First-principles data

Q: What does PET-OMat-S (machine-learned potential) give for CuNiSn4 (space group R-3m)?
A: The E$_f$ is -0.1 eV atom⁻¹.

Q: What does DFT-PBEsol give for dititanium nitride (Ti$_2$N) (space group P$\bar{3}$m1, trigonal)?
A: The E$_f$ is -1.4 eV atom⁻¹.
Experiment gives Ti2N (P42/mnm) a formation enthalpy of -397.4 kJ/mol (handbook value quoted as experimental).

Q: What does AM05 give for chalcopyrite magnesium silicon arsenide (space group I$\bar{4}$2d, tetragonal)?
A: The E$_f$ is -0.3 eV atom⁻¹.

Task: estimate the DFT (LDA) result for Ga2AsSb (space group P4/nmm) (remark: doubtful: it includes the strain energy of another functional's geometry).
Answer: E$_f$ 0.0 eV atom⁻¹